Formula	Space group	Case	Method	Remark	Result	experimental value
brannerite-type MnV2O6	C2/m	-	DFT (PBEsol)	without LO-TO splitting	maximum zone-center phonon frequency (no LO-TO splitting) 783 cm⁻¹	-
CsCaP	P4/nmm	+0.5% biaxial strain in the (001) plane	BEEF-vdW	-	calculated electronic band gap 1.72 eV	-
CaMg2Bi2	#164	biaxially strained by +1.5% in the (0001) plane	vdW-DF3-opt2	-	volume per atom 30.3 A^3/atom	unstrained CaMg2Bi2 (P-3m1): volume 29.57 Å³/atom (173 K, diffraction)
HfTiZrNi4Sb4	#82	-	hybrid DFT (HSE06)	-	crystal density 8.155 g cm⁻³; average nearest-neighbor distance ⟨dNN⟩ 2.533 angstrom; lattice constant a 5.987 angstrom; c 11.81 angstrom; average distance from Hf to its 4 nearest neighbors 2.580 angstrom; average distance from Ti to its 4 nearest neighbors 2.503 angstrom	-